Calculated properties

1. Ca4 Cd4 Ge3 Si1 (space group I4mm): r²SCAN+SOC (remark: doubtful) N(E) within ~0.4 eV of E_F 0.178 states/eV per atom
2. Eu2 O2 Se1 (space group P-3m1), -3% axial strain in the [11-20] direction: GGA-PBEsol unit cell dimension a 3.877 Å, cell length c 6.990 Å, density 7.744 g/cm3, average nearest-neighbor distance ⟨d_NN⟩ 2.421 Å, d_min(Eu–first shell) 2.277 Å, largest Eu–ligand distance in the first coordination shell 2.337 Å [experimental value: unstrained Eu2 O2 Se1 (P-3m1): a = 3.902 Å (single crystal, 100 K, single-crystal X-ray diffraction)]
3. Ag2 Bi1 Ni3 (space group P-6m2), lattice fixed to that of Ni3In2Bi: HSE06 min. optical phonon freq. at Γ (imag. as negative) 26.48 cm^-1
4. ScIn2AlN4 (space group Amm2), at 5 GPa: GGA-PBEsol volume 13.4 Å³/atom
5. Ag2 Al2 La1 (space group I4/mmm), under 6 GPa pressure: LAK N(E) within ~0.2 eV of E_F 0.530 states/eV per atom
6. I2 Sn1 (space group R-3m), lattice fixed to that of PbI2: MGGAC calculated energy gap 2.46 eV [experimental value: unstrained I2 Sn1 (C2/m): band gap = 2.4 eV]
7. Cu1 Mn2 Pd3 (space group P4/mmm): r²SCAN (remark: doubtful: it relaxed to a cell whose proportions differ from the given one's by over 8%) formation energy from the elements -0.41 eV/atom
8. tetragonal SrMoO4, (100) in-plane biaxial strain of +4.5%, no out-of-plane cell relaxation: GGA-PBEsol min. optical phonon freq. at Γ (imag. as negative) 86.61 cm^-1, direction-averaged optical dielectric constant 3.510, mean long-wavelength refractive index 1.873 [experimental value: unstrained SrMoO4 (I41/a): refractive index = 1.91 (at 589 nm)]
9. In1 N2 Y1 (space group I4_1/amd): r²SCAN volume 13.7 Å³/atom
10. K2 Nb1 O6 Sb1 (space group Fm-3m): LDA (remark: doubtful: it includes the strain energy of another functional's geometry) formation energy from the elements -2.44 eV/atom
11. Al1 Cu1 Te2 (space group R3m), +3% axial strain in the [1-100] direction: PET-OMAD-S (machine-learned potential) (remark: without LO-TO splitting) ω_max(Γ) 362 cm^-1
12. NaO2Cl (space group C2/c): HSE06 volume 15.6 Å³/atom
13. Ag2 Ga1 In1 O4 (space group Pnnm): r²SCAN (remark: doubtful) hole effective mass m_h* harmonically averaged over directions 1.255 m₀
14. TaW2Ti2 (space group I4/mmm): r²SCAN volume 16.7 Å³/atom
15. Al1 B4 N5 (space group I-4m2), -1% axial strain in the [110] direction: PET-MAD-S 1.6 (machine-learned potential) volume 6.6 Å³/atom
16. Al3 Co2 (space group P-3m1): HSE06 formation energy from the elements -0.22 eV/atom